DFT results

Crystal & Symmetry & Method & Static dielectric constant κ & measured \\
\hline
Ca2ScSbO6 & P21/c & r²SCAN & 18 & - \\
Zr$_{3}$Sn$_{7}$O$_{20}$ & Cmmm & r²SCAN & 15 & - \\
Zn5TeSe4 & I-4 & r²SCANh & 9 & - \\
Bi$_{24}$B$_{2}$O$_{39}$ & P1 & r²SCANh & 32 & - \\
AcSiS$_{3}$ & P2$_{1}$/c & r²SCANh & 12 & - \\
tetragonal double perovskite Sr$_{2}$GaSbO$_{6}$ & - & r²SCAN & 18 & Sr2GaSbO6 (tetragonal): static permittivity 12.7 (at 1 MHz) \\
beta-Li3TaO4 & C2/c & HSE & 18 & - \\
W$_{3}$TeO$_{12}$ & P1 & r²SCAN+U & 31 & - \\
MgMo$_{2}$O$_{7}$ (magnesium dimolybdate) & Pa$\bar{3}$ & r²SCAN+U & 5 & - \\
Li$_{2}$MnSnSe$_{4}$ & Pc & r²SCAN, with PBEsol+U's ε∞ & 8 & - \\
melilite Sr$_{2}$CoSi$_{2}$O$_{7}$ & - & r²SCAN+U, with HSE06's ε∞ & 8 & static permittivity 8.9 (polycrystal, microwave measurement) \\
natisite-type lithium vanadyl silicate & - & r²SCAN+U, with HSE06's ε∞ & 12 & - \\